First-principles data

BiHgBaNa (F4̄3m, cubic)
functional: HSE06
V/N: 33.9 Å³/atom

Hg₂GeS₄ (I4̄2m, tetragonal)
functional: PBEsol
photon energy at which the absorption coefficient reaches 10 μm⁻¹: 2.286 eV
power reflection coefficient at 589 nm: 28.68 %
optical constant n at 589 nm: 3.270
extinction coefficient at 589 nm: 0.329
optical constant n at 193 nm: 2.208
extinction coefficient at 193 nm: 1.666

Ga₅AlN₅As (P3m1, trigonal), at 3 GPa
functional: MS-PBEl
remark: doubtful: the k-mesh, or the interpolation on it, may be too coarse
density of states within about 0.4 eV of the Fermi energy: 0.092 states/eV per atom

AuFe₄GeC₂ (P6̄m2, hexagonal)
functional: PBEsol
polycrystalline transverse sound velocity: 2.468 km s⁻¹
θ_D from elastic constants: 375.5 K

Ti4N2O5 (I4cm), on the lattice of Zr4N2O5
functional: PBEsol
remark: without LO-TO splitting
ω_max(Γ): 735 cm⁻¹

VTa₂TiC₄ (R3m, rhombohedral)
functional: PET-OMAD-S (machine-learned potential)
single-crystal elastic constant C44: 204.2 GPa
Poisson's ratio from the Hill-averaged bulk and shear moduli: 0.248
v_L (polycrystal): 7.034 km s⁻¹
polycrystalline transverse sound velocity: 4.074 km s⁻¹
θ_D from elastic constants: 622.0 K

Zn₂SSe (Pmn2₁, orthorhombic)
functional: PBEsol
V/N: 20.8 Å³/atom

Mo₄ZrHfO₁₆ (C2, monoclinic), +0.5% equibiaxial strain in (001)
functional: GW (G₀W₀@r²SCAN)
calculated electronic band gap: 4.58 eV

BiScO₄ (Cmmm, orthorhombic)
functional: MACE-MPA-0 (machine-learned potential)
remark: without LO-TO splitting
ω_max(Γ): 605 cm⁻¹

CaBNO₅ (P3₁21, trigonal)
functional: SevenNet-l3i5 (machine-learned potential)
lowest zone-center optical phonon frequency (negative if imaginary): -92.57 cm⁻¹

SrP₆ (Fddd, orthorhombic)
functional: PBEsol
lattice parameter a: 5.156 angstrom
b-axis lattice constant: 10.81 angstrom
unit-cell edge length c: 19.82 angstrom
crystal density: 3.287 g cm⁻³
nearest-neighbor distance averaged over all atoms: 2.370 angstrom
d_min(Sr–first shell): 3.020 angstrom

PbSn₃Co₂ (Pn3̄m, cubic)
functional: SCAN+rVV10
remark: doubtful: it includes the strain energy of another functional's geometry
formation energy: 0.11 eV/atom

Ti₂ZrHfTe₈ (P2/m, monoclinic), uniaxial [100] strain of -2.25%, laterally clamped
functional: HSE06+D3(BJ)
density of states within about 0.4 eV of the Fermi energy: 0.249 states/eV per atom

Ga₂NiRu₂ (I4mm, tetragonal)
functional: LDA
density of states within about 0.2 eV of the Fermi energy: 1.310 states/eV per atom

Ag₂TeCl₆ (R3, rhombohedral), R3 configuration, 33% heteroatomic pairs
functional: PET-OMAD-S+D3(BJ) (machine-learned potential)
remark: doubtful: a label or description may not fit the structure that was computed
relative energy vs. the R3̄ ordering with 67% heteroatomic pairs: 46.90 meV atom⁻¹

Al₆CuNiPt₂ (P3m1, trigonal)
functional: MACE-MPA-0 (machine-learned potential)
single-crystal elastic constant C44: 74.46 GPa
Poisson's ratio from the Hill-averaged bulk and shear moduli: 0.287
v_L (polycrystal): 5.708 km s⁻¹
polycrystalline transverse sound velocity: 3.120 km s⁻¹
θ_D from elastic constants: 417.7 K

BiAlO₃ (C2/m, monoclinic), -2% equibiaxial strain in (001)
functional: r2SCAN
V/N: 11.9 Å³/atom

Sr₂FeWO₆ (strontium iron tungstate) (Fm3̄m, cubic), nonmagnetic calculation
functional: LDA+U
V/N: 11.3 Å³/atom
experimental value: Sr2FeWO6 (P21/c): volume 12.57 Å³/atom (diffraction)

Y₄PSe₂Te (P2/m, monoclinic)
functional: MACE-MPA-0 (machine-learned potential)
V/N: 25.2 Å³/atom

monoclinic TaBiBa₂O₆
functional: PBEsol
formation energy: -2.59 eV/atom

Al₃ReZr₃Si₂ (P6̄2m, hexagonal)
functional: HSE06
density of states within about 0.2 eV of the Fermi energy: 0.440 states/eV per atom

Pb3Te2Br2 (C2/m), -1.5% biaxial strain in the (001) plane
functional: HSE06
calculated electronic band gap: 1.66 eV

AgNi₃Ir₄ (P4̄m2, tetragonal)
functional: r²SCAN-L
density of states within about 0.2 eV of the Fermi energy: 1.158 states/eV per atom

BiCu₂Ba₂Sb (P4̄m2, tetragonal)
functional: SevenNet-0 (machine-learned potential)
lowest zone-center optical phonon frequency (negative if imaginary): -57.20 cm⁻¹

MnCaBaO₄ (I4mm, tetragonal)
functional: r²SCAN+rVV10
maximum site-projected spin moment: 2.543 Bohr magnetons

Cd₃Ti₅ (Cmmm, orthorhombic)
functional: HSE06
density of states within about 0.2 eV of the Fermi energy: 0.628 states/eV per atom
G_H: 55.47 GPa
polycrystalline Young's modulus (Hill): 141.8 GPa
Poisson's ratio from the Hill-averaged bulk and shear moduli: 0.278
v_L (polycrystal): 5.226 km s⁻¹
polycrystalline transverse sound velocity: 2.898 km s⁻¹

Ir₂ZnGe (Fm3̄m, cubic)
functional: vdW-DF2
remark: without LO-TO splitting
ω_max(Γ): 175 cm⁻¹

ZnBa₂O₃ (Immm, orthorhombic), -1% [100] uniaxial strain
functional: r2SCAN
V/N: 17.5 Å³/atom
experimental value: unstrained ZnBa2O3 (C2/c): volume 17.36 Å³/atom (diffraction)

MnRb₂Br₄ (Fmmm, orthorhombic), +2% [001] uniaxial strain
functional: PBEsol
magnetization M: 0.00 μB/atom

UYO₄ (I4₁/amd, tetragonal)
functional: HSE06
remark: doubtful
calculated electronic band gap: 1.44 eV

Cu₅Ag₂ (I4/mmm, tetragonal)
functional: PET-OMat-S (machine-learned potential)
V/N: 13.5 Å³/atom

TaCrMg₂N₄ (P2/m, monoclinic)
functional: r2SCAN
formation energy: -1.24 eV/atom